compound; space group; system; functional; theoretical direct band gap [eV]; experimental value
AlB2N3; I-4m2; -1% biaxial strain in the (100) plane; HSE06@PBE; 4.888; -
Rb3Sb; P63/mmc; on the lattice of K3Sb; r2SCAN; 0.773; unstrained Rb3Sb (β, Fm-3m): band gap = 1.0 eV
InAlPAs; P3m1; +1.5% biaxial strain in the (0001) plane, other dimensions held; HSE06@PBE; 1.804; -
SrCl2; Pnnm; -; HSE06@PBE; 6.726; SrCl2 (Fm-3m): band gap = 7.5 eV (Cl K and L2)
NaCl-type BaTe; -; -0.75% uniaxial strain along [110]; PBE+D3(BJ); 1.885; -
TiSnC2; P-4m2; -; HSEsol; 2.474; -
2H-SnS2; P-3m1; -1% biaxial strain in the (0001) plane; HSEsol; 2.671; unstrained SnS2 (CdI2 type, P-3m1): smallest direct gap = 2.88 eV (single crystal, forbidden direct transitions, optical absorption)
InCl; Fm-3m; -; PBE; 1.482; -